First-principles data

Al1 In1 N3 Sc1 (Imm2, #44) (uniaxially strained by -1.5% along [100]) was studied in PET-OMat-S+D3(BJ) (machine-learned potential), where its average volume per atom equals 10.7 Å³/atom.

Al4 As1 P1 Sb2 (Cm, #8) was studied in PET-OMAD-S (machine-learned potential), where its Debye temperature from elastic wave velocities equals 332.5 K.

In the lab, Na2O (Fm-3m) shows a volume of 14.25 Å³/atom (diffraction). sodium oxide (P6₃/mmc, #194) was studied in SevenNet-0 (machine-learned potential), where its average volume per atom equals 13.3 Å³/atom.

TaMo2N3 (P-3m1) (at 6 GPa) was studied in WC, where its calculated Eg equals 0.00 eV.

A sheet of C (+1.5% uniaxial strain in its plane, at right angles to a shortest lattice vector) was studied in LDA, where its energy relative to the unstrained structure equals 5.366 meV atom⁻¹ and its uniaxial membrane stress (negative in compression) equals 5.179 N/m.

Within LDA, hafnium germanate (Pc, #7) (remark: doubtful: it includes the strain energy of another functional's geometry) is found to have a ΔEf of -2.92 eV per atom.

A two-dimensional crystal of Ge2 Pt1 S3 Se3 (at the lattice parameters of Sn₂PtS₃Se₃) was studied in r2SCAN (remark: doubtful), where its VBM depth below vacuum equals 6.19 eV.

Within r2SCAN, a two-dimensional crystal of tungsten disulfide (in-plane εxx = εyy = +2%) is found to have an electron affinity χ of 4.39 eV.